Simulation summary

Within PBE+D3(BJ), beta-GaSe in P63/mmc (at 1 GPa) (remark: without LO-TO splitting) is found to have a highest-frequency Γ mode without LO–TO splitting of 309 cm⁻¹. Experimentally, GaSe (hexagonal layered (beta), P63/mmc) at ambient pressure has a highest zone-centre phonon of 306.4 cm⁻¹ (single crystal, Raman scattering). Within PBEsol, HgMgSe2 in P3m1 is found to have a lowest q = 0 optical phonon frequency ν_opt (minus sign if imaginary) of 31.14 cm⁻¹. Within PBEsol, Nb4AsP3 in C2 is found to have a volume per atom of 15.9 Å³ per atom. Within LDA, WSnTe4 in P3m1 (remark: doubtful: it includes the strain energy of another functional's geometry) is found to have a heat of formation of 0.13 eV/atom. B2 HfPt in Pm-3m was studied in PBEsol, where its density of states within about 0.2 eV of the Fermi energy equals 0.778 states/eV per atom and its average Fermi velocity equals 6.483 10⁵ m/s. NiPt8Fe7 in Cmmm was studied in PBEsol, where its cell parameter a equals 10.75 Å, its lattice parameter b equals 14.80 Å, its unit-cell parameter c equals 2.683 Å, its density ρ equals 15.65 g/cm3 and its ⟨dNN⟩ equals 2.646 Å. Ru3Ir2Co in C2/m (+0.5% biaxial strain in the (100) plane) was studied in LDA, where its density of states within about 0.2 eV of the Fermi energy equals 1.063 states/eV per atom and its maximum site-projected spin moment equals 0.001 Bohr magnetons. Al2TaTi in Cmmm was studied in PBEsol, where its density of states within about 0.2 eV of the Fermi energy equals 0.617 states/eV per atom, its average Fermi velocity equals 4.396 10⁵ m/s, its free-carrier plasma energy averaged over all directions equals 5.224 eV and its direction-averaged ρλ equals 9.684 10⁻¹⁶ Ω m². SnTiPb2O6 in P4/mmm was studied in PBE, where its volume per atom equals 13.2 Å³ per atom. TaMoN2 in P-6m2 was studied in RPBE, where its density of states within about 0.2 eV of the Fermi energy equals 0.593 states/eV per atom and its average Fermi velocity equals 3.198 10⁵ m/s. LiBiNb2O6 in P4/mmm was studied in PBE, where its volume per atom equals 13.1 Å³ per atom. Zn3Be3SSe5 in P3m1 was studied in PET-OMAD-S (machine-learned potential), where its volume per atom equals 19.1 Å³ per atom.